First-principles data

compound	space group	case	experimental value	theory	remark	result
CdFRaSb	P4/nmm	Sb-site Sn, 1-in-8 replacement	-	hybrid DFT (HSE06)	-	calculated largest energy gap near the Fermi level 0.499 eV; calculated highest occupied to lowest unoccupied eigenvalue gap 0.000 eV
ordered Sn$_{0.125}$Ge$_{0.875}$Se$_{0.125}$Te$_{0.875}$	P1	Ge-site Bi (site 4 of 7), 1-in-14 replacement	-	DFT (r2SCAN)	-	calculated largest energy gap near the Fermi level 0.213 eV; calculated highest occupied to lowest unoccupied eigenvalue gap 0.000 eV
zinc-blende BP	F-43m	Pt substituting for B, 1 in 27	undoped BP (adamantine, F-43m): band gap 2.0 eV (300 K)	TPSS	doubtful	calculated largest energy gap near the Fermi level 0.237 eV
Cl$_{2}$CoO$_{8}$	-	Cl-site S in a sheet, 1-in-6 replacement	-	hybrid DFT (HSE06)	-	calculated largest energy gap near the Fermi level 3.208 eV; calculated highest occupied to lowest unoccupied eigenvalue gap 0.564 eV; net magnetic moment of the simulation cell (spin only) 10 μB; highest spin moment of any atom 2.809 μB
Mg$_{6}$S$_{5}$Se	C2/m	Se-site Te, 1-in-6 replacement	-	HISS	-	calculated largest energy gap near the Fermi level 3.865 eV; calculated highest occupied to lowest unoccupied eigenvalue gap 3.865 eV
Pb5Sn2Se2Te5	Cm	Ga substituting for Sn (next to 3 Se and 3 Te), 1 in 6	-	optB88-vdW	-	calculated largest energy gap near the Fermi level 0.376 eV; calculated highest occupied to lowest unoccupied eigenvalue gap 0.000 eV
Bi$_{2}$O$_{2}$Sr$_{2}$Te$_{3}$	C2/m	neutral Te monovacancy (4-fold site), supercell size: 27 atoms	-	B3LYP	-	calculated largest energy gap near the Fermi level 1.415 eV; calculated highest occupied to lowest unoccupied eigenvalue gap 1.415 eV
Al$_{4}$AsGa$_{3}$P$_{6}$	Cm	neutral P-on-Ga antisite (site 2 of 3), supercell size: 28 atoms	-	MN12-SX	-	calculated largest energy gap near the Fermi level 1.147 eV; calculated highest occupied to lowest unoccupied eigenvalue gap 0.304 eV
AgGeO$_{5}$Ta	C2/c	neutral Ge monovacancy, supercell size: 32 atoms	-	HSE12	-	calculated largest energy gap near the Fermi level 3.552 eV; calculated highest occupied to lowest unoccupied eigenvalue gap 0.682 eV
CuCdGaS3	Cm	O substituting for S (next to 2 Cd, 1 Cu and 1 Ga), 1 in 18	-	PBE0	-	calculated largest energy gap near the Fermi level 2.060 eV; calculated highest occupied to lowest unoccupied eigenvalue gap 2.060 eV
O$_{6}$Sn$_{2}$Ti	P4$_{2}$/mnm	O-site N (site 2 of 2), 1-in-24 replacement	-	DFT (PBEsol)	doubtful	calculated largest energy gap near the Fermi level 0.760 eV
AgNa$_{2}$O$_{4}$P	I$\bar{4}$2m	neutral Na-on-Ag antisite, supercell size: 32 atoms	-	vdW-DF-cx	-	calculated largest energy gap near the Fermi level 1.886 eV; calculated highest occupied to lowest unoccupied eigenvalue gap 1.886 eV
RbBr4	P1	Na substituting for Rb (9-fold site), 1 in 6	-	hybrid DFT (HSE06)	-	calculated largest energy gap near the Fermi level 3.291 eV; calculated highest occupied to lowest unoccupied eigenvalue gap 3.291 eV
ordered W$_{0.25}$Mo$_{0.75}$Se$_{2}$	Imm2	neutral Se monovacancy (site 3 of 4), supercell size: 24 atoms	-	r²SCAN+rVV10	-	calculated largest energy gap near the Fermi level 0.304 eV; calculated highest occupied to lowest unoccupied eigenvalue gap 0.304 eV
K2HgSeTe	P21/m	-	-	r²SCAN+rVV10	-	calculated largest energy gap near the Fermi level 1.030 eV; calculated highest occupied to lowest unoccupied eigenvalue gap 1.030 eV
Mg$_{2}$O$_{6}$SbSc	R3	neutral O monovacancy (site 2 of 2), supercell size: 40 atoms	-	GW (G0W0@r²SCAN)	-	calculated largest energy gap near the Fermi level 4.205 eV; calculated highest occupied to lowest unoccupied eigenvalue gap 4.205 eV
mercury thioindate	I4$_{1}$/amd	neutral In monovacancy, supercell size: 28 atoms	undoped HgIn2S4 (spinel, Fd-3m): band gap 2.0 eV (300 K, direct, optical)	DD-r²SCANH	-	calculated largest energy gap near the Fermi level 0.442 eV; calculated highest occupied to lowest unoccupied eigenvalue gap 0.000 eV; net magnetic moment of the simulation cell (spin only) 3 μB; highest spin moment of any atom 0.450 μB
cadmium orthosilicate	Fddd	-	-	hybrid DFT (HSE06)	-	calculated largest energy gap near the Fermi level 3.210 eV; calculated highest occupied to lowest unoccupied eigenvalue gap 3.210 eV
AlN$_{6}$Sc$_{4}$Y	Cm	neutral Y-on-Sc antisite (site 2 of 4), supercell size: 24 atoms	-	hybrid DFT (HSE06)	-	calculated largest energy gap near the Fermi level 1.210 eV; calculated highest occupied to lowest unoccupied eigenvalue gap 1.210 eV
Al$_{2}$Ru	I4/mmm	Al-site Hg, 10% Hg substitution	undoped Al2Ru (Fddd): band gap 0.3 eV (polycrystal, 95% dense, Arrhenius fit of resistivity above 500 K)	hybrid DFT (HSE06)	-	calculated largest energy gap near the Fermi level 0.291 eV; calculated highest occupied to lowest unoccupied eigenvalue gap 0.000 eV
CdPb$_{2}$SSe$_{2}$	Imm2	-	-	DD-r²SCANH	-	calculated largest energy gap near the Fermi level 1.018 eV; calculated highest occupied to lowest unoccupied eigenvalue gap 1.018 eV
InN$_{7}$Sc$_{4}$Y$_{2}$	R$\bar{3}$m	neutral Y monovacancy, supercell size: 42 atoms	-	DFT-LDA	doubtful: the moment doesn't fit the electron count, so bands are partly filled on this k-mesh	calculated largest energy gap near the Fermi level 0.420 eV; calculated highest occupied to lowest unoccupied eigenvalue gap 0.000 eV
Cd$_{5}$Se$_{6}$Zn	P1	Cd-site Al (site 1 of 5), 1-in-10 replacement	-	hybrid DFT (HSE06)	-	calculated largest energy gap near the Fermi level 1.458 eV; calculated highest occupied to lowest unoccupied eigenvalue gap 0.000 eV
ordered ZnSe$_{0.5}$Te$_{0.5}$	R3m	-	ZnSe0.5Te0.5 (alloy, F-43m): band gap 2.3 eV	hybrid DFT (HSE06)	-	calculated largest energy gap near the Fermi level 1.462 eV; calculated highest occupied to lowest unoccupied eigenvalue gap 1.462 eV
aluminium trichloride	-	Al-site Sn in a sheet, 1-in-8 replacement	-	mBEEF	-	calculated largest energy gap near the Fermi level 3.434 eV; calculated highest occupied to lowest unoccupied eigenvalue gap 0.572 eV
yavapaiite-type BaO$_{8}$P$_{2}$Zr	-	O-site Cl (site 2 of 3), 1-in-32 replacement	-	DFT (r2SCAN)	-	calculated largest energy gap near the Fermi level 4.560 eV; calculated highest occupied to lowest unoccupied eigenvalue gap 0.193 eV
S$_{6}$SnTiZr	P3m1	Ti-site Sc, 1-in-4 replacement	-	HSE03	doubtful	calculated largest energy gap near the Fermi level 0.947 eV; net magnetic moment of the simulation cell (spin only) 0.500 μB; highest spin moment of any atom 0.072 μB
chalcopyrite CdGeP2	I-42d	Pb substituting for Ge, 1 in 8	undoped CdGeP2 (I-42d): band gap 1.8 eV	hybrid DFT (HSE06)	-	calculated largest energy gap near the Fermi level 1.430 eV; calculated highest occupied to lowest unoccupied eigenvalue gap 1.430 eV
ordered HfS$_{1.5}$Se$_{0.5}$	P3m1	S-site As (site 1 of 3), 1-in-12 replacement	-	rev-vdW-DF2	doubtful	calculated largest energy gap near the Fermi level 0.226 eV
calcium carbonate	P$\bar{1}$	neutral Ca monovacancy, supercell size: 30 atoms	-	DD-r²SCANH	-	calculated largest energy gap near the Fermi level 5.669 eV; calculated highest occupied to lowest unoccupied eigenvalue gap 2.255 eV; net magnetic moment of the simulation cell (spin only) 2 μB; highest spin moment of any atom 0.436 μB
ordered Cd$_{0.5}$Zn$_{0.5}$S$_{0.25}$Se$_{0.75}$	Amm2	Se-site Bi (site 2 of 2), 1-in-12 replacement	-	DD-r²SCANH	-	calculated largest energy gap near the Fermi level 1.028 eV; calculated highest occupied to lowest unoccupied eigenvalue gap 1.028 eV; net magnetic moment of the simulation cell (spin only) 1 μB; highest spin moment of any atom 0.255 μB
Al$_{3}$Ga$_{2}$N$_{6}$Sc	P3m1	-	-	OFR2	-	calculated largest energy gap near the Fermi level 2.854 eV; calculated highest occupied to lowest unoccupied eigenvalue gap 2.854 eV